Simulation summary

Ag3KCs2Sb2 (R-3m, #166) by HSE06 => calculated band-gap energy 1.87 eV
CuLi5O4 (C2/m, #12) by HSE06 => calculated band-gap energy 2.59 eV
Y(BH4)H2 (P-3) by PBE => calculated band-gap energy 1.29 eV
Bi(HSeO3)(SeO3) (Cmc21) by HSE06 => calculated band-gap energy 5.12 eV
CuCsF6 (R-3, #148) by r2SCAN => calculated band-gap energy 1.31 eV
Li3RhSi (R-3m) by r²SCAN+rVV10 => calculated band-gap energy 0.00 eV
ScV4C5 (R-3m) by r2SCAN => calculated band-gap energy 0.00 eV
PdRb2S3 (C2/c, #15), start: HSE06 by GW (G0W0 from HSE06) => calculated band-gap energy 2.78 eV
P4S5I2 (P1, #1) by r²SCAN+D4 => calculated band-gap energy 1.71 eV
NaLu2TaO6 (R3) by HSE06 => calculated band-gap energy 6.36 eV
MnK3Br5 (P6_3/mcm, #193) by r²SCAN+U+rVV10 => calculated band-gap energy 2.62 eV
Cd3Ba4O4S3 (R3m, #160) by HSE06 => calculated band-gap energy 2.93 eV
Ga3Zr5B (P6_3/mcm, #193) by r2SCAN => calculated band-gap energy 0.00 eV
PbCsH3 (Pm-3m, #221) by HSE06 with spin-orbit coupling => calculated band-gap energy 0.20 eV
sodium tetracyanoborate (NaBC4N4) (Fd-3m, #227) by HSE06 => calculated band-gap energy 8.21 eV
ZnNa2SiS4 (Pc, #7) by DD-r²SCANH with spin-orbit coupling => calculated band-gap energy 5.28 eV
magnesium sulfide (MgS) (P4_2/mnm, #136) by HSE06 => calculated band-gap energy 4.49 eV
CsLu3O5 (Pmmm) by HSE06 => calculated band-gap energy 5.42 eV
IrBS3 (C2/c) by HSE06 => calculated band-gap energy 1.31 eV
Ag4K2Se3 (C2/m, #12) by HSE06 => calculated band-gap energy 0.75 eV
Pb2BaCl6 (P3, #143) by HSE06 => calculated band-gap energy 4.61 eV
LiBO2 (R-3m) by HSE06 => calculated band-gap energy 9.84 eV [measured: LiBO2 (P21/c): optical gap = 7.56 eV (vacuum-UV transmission cutoff)]
CuPO4 (C2/c) by vdW-DF3-opt2 => calculated band-gap energy 0.63 eV
Co2PaSi2 (I4/mmm, #139) by PBE => calculated band-gap energy 0.00 eV